{"compound": "ordered Zr0.75Ti1.25CdAu", "space_group": "Pm, no. 6", "method": "r²SCAN", "V/N [Å³/atom]": 18.9}
{"compound": "Ir4P5N3", "space_group": "P1, no. 1", "method": "SevenNet-l3i5 (machine-learned potential)", "V/N [Å³/atom]": 13.3}
{"compound": "Ga2TiO5", "space_group": "Cmcm, no. 63", "method": "r²SCAN", "V/N [Å³/atom]": 11.2}
{"compound": "Nb2V2N5", "space_group": "Cm", "method": "PET-MAD-S 1.6 (machine-learned potential)", "V/N [Å³/atom]": 10.3}
{"compound": "MnV4PtC2", "space_group": "Immm, no. 71", "method": "r²SCAN", "V/N [Å³/atom]": 11.1}
{"compound": "TiNi2Si6", "space_group": "P-3m1, no. 164", "method": "PBEsol", "V/N [Å³/atom]": 14.0}
{"compound": "CuIrRu8Ni6", "space_group": "C2/m, no. 12", "method": "PET-OMat-S (machine-learned potential)", "V/N [Å³/atom]": 12.8}
{"compound": "Mo2Rh12SnGe", "space_group": "I4/mmm", "method": "PBEsol", "V/N [Å³/atom]": 14.1}
{"compound": "ordered ZnSe0.5Te0.25S0.25", "space_group": "Pm, no. 6", "method": "HSE06", "V/N [Å³/atom]": 23.7}
{"compound": "ordered Mg1.5Zn0.5BiSbN4", "space_group": "P1, no. 1", "method": "r²SCAN", "V/N [Å³/atom]": 15.0}
{"compound": "Ir4PtCu", "space_group": "Amm2, no. 38", "method": "PBEsol", "V/N [Å³/atom]": 13.9}
{"compound": "ordered SrAl0.5Ga0.5P2O8", "space_group": "C2/m, no. 12", "method": "r²SCAN", "V/N [Å³/atom]": 12.5}
{"compound": "yttrium diselenide", "space_group": "P-1, no. 2", "method": "r2SCAN+D3(BJ)-ATM", "V/N [Å³/atom]": 26.2}
{"compound": "SrAg2GaSn", "space_group": "Imm2", "method": "PBEsol", "V/N [Å³/atom]": 22.7}
{"compound": "ordered CdS0.75Se0.25", "space_group": "Pmmm, no. 47", "method": "LDA", "V/N [Å³/atom]": 19.8}
{"compound": "LaIr2SiGe", "space_group": "I212121, no. 24", "method": "r²SCAN", "V/N [Å³/atom]": 18.2}
{"compound": "L12 Ni3Ge", "method": "PBEsol", "V/N [Å³/atom]": 10.9}
{"compound": "Ba5CaO6", "space_group": "C2/m", "method": "MACE-MPA-0 (machine-learned potential)", "V/N [Å³/atom]": 20.5}
{"compound": "rutile-type silicon dioxide", "method": "PBEsol", "V/N [Å³/atom]": 7.9, "expt.": "volume = 7.75 Å³/atom (diffraction)"}
{"compound": "FeCoSb4", "space_group": "P2/m, no. 10", "method": "PET-OMat-S (machine-learned potential)", "V/N [Å³/atom]": 20.4}
{"compound": "CoV2Se4", "space_group": "C2/m, no. 12", "method": "PBEsol", "V/N [Å³/atom]": 16.0}
{"compound": "W3Se5S", "space_group": "Cm, no. 8", "method": "GFN1-xTB (tight binding)", "remark": "doubtful: it relaxed to a cell whose proportions differ from the given one's by over 8%", "V/N [Å³/atom]": 18.4}
{"compound": "TaFe3", "space_group": "Pm-3m, no. 221", "method": "SevenNet-0 (machine-learned potential)", "V/N [Å³/atom]": 13.0}
{"compound": "ordered SrAg2Te0.5S1.5", "space_group": "Amm2, no. 38", "method": "r²SCAN", "V/N [Å³/atom]": 23.1}
{"compound": "ZrTiCu", "space_group": "P4/nmm", "method": "PET-OMat-S (machine-learned potential)", "V/N [Å³/atom]": 17.5}
{"compound": "Zr2Ni2Ag", "space_group": "P4/mbm, no. 127", "method": "r²SCAN", "V/N [Å³/atom]": 16.5}
{"compound": "BeZnMg6S8", "space_group": "Amm2, no. 38", "method": "HSE06", "V/N [Å³/atom]": 21.1}
{"compound": "Ca2MnO3", "space_group": "Immm, no. 71", "method": "LDA", "V/N [Å³/atom]": 12.1}
{"compound": "Rh3Zn2Al", "space_group": "Cmmm, no. 65", "method": "r²SCAN", "V/N [Å³/atom]": 13.2}
{"compound": "MoCo3SiGe3", "space_group": "P1, no. 1", "method": "PET-OMat-S (machine-learned potential)", "V/N [Å³/atom]": 13.2}
{"compound": "Sr2ZnPAs", "space_group": "Cmc21", "method": "PET-OMAD-S+D3(BJ) (machine-learned potential)", "V/N [Å³/atom]": 24.3}
{"compound": "Co8PdPtNi4", "space_group": "Pm, no. 6", "method": "EAM (force field)", "V/N [Å³/atom]": 11.7}